{"compound": "orthorhombic AuInSn", "space_group": "Pnma", "method": "r²SCAN", "volume [Å³/atom]": 24.4}
{"compound": "tetragonal BaAg2Se2", "space_group": "I4_1/amd", "method": "r2SCAN+rVV10", "volume [Å³/atom]": 28.8}
{"compound": "monoclinic KAu2F7", "space_group": "C2/c", "method": "r²SCAN", "volume [Å³/atom]": 16.9}
{"compound": "tetragonal Sr2La4As3N2", "space_group": "I4/mmm", "method": "r2SCAN+rVV10", "volume [Å³/atom]": 26.7}
{"compound": "tetragonal Sr2MgPt4Sb3", "space_group": "P-4m2", "method": "r²SCAN", "volume [Å³/atom]": 22.7}
{"compound": "rhombohedral CoIr", "space_group": "R-3m", "method": "r²SCAN", "volume [Å³/atom]": 12.8}
{"compound": "monoclinic TaNbW4", "space_group": "C2/m", "method": "r²SCAN", "volume [Å³/atom]": 16.5}
{"compound": "tetragonal VCrRh", "space_group": "P4/nmm", "method": "r²SCAN", "volume [Å³/atom]": 13.3}
{"compound": "tetragonal Pd3Pt4In", "space_group": "I4/mmm", "method": "r²SCAN", "volume [Å³/atom]": 15.6}
{"compound": "Ho6FeBi2", "space_group": "P-62m", "method": "r2SCAN+rVV10", "volume [Å³/atom]": 27.0, "experiment": "volume = 27.00 Å³/atom (diffraction)"}
{"compound": "orthorhombic Y2PtCuAl4", "space_group": "Amm2", "method": "r²SCAN", "volume [Å³/atom]": 18.5}
{"compound": "SrRh2O4", "space_group": "Pmmn", "method": "r²SCAN", "volume [Å³/atom]": 13.4}
{"compound": "cubic RhIrGa2", "space_group": "Fm-3m", "method": "r²SCAN", "volume [Å³/atom]": 13.7}
{"compound": "NiRuZnSn", "space_group": "F-43m", "method": "r²SCAN", "volume [Å³/atom]": 14.2}
{"compound": "triclinic C10H18O4", "space_group": "P-1", "method": "r2SCAN+rVV10", "volume [Å³/atom]": 8.1, "experiment": "volume = 9.25 Å³/atom (210 K, diffraction)"}
{"compound": "cubic Ba2HfTiO6", "space_group": "Fm-3m", "method": "r²SCAN", "volume [Å³/atom]": 13.6}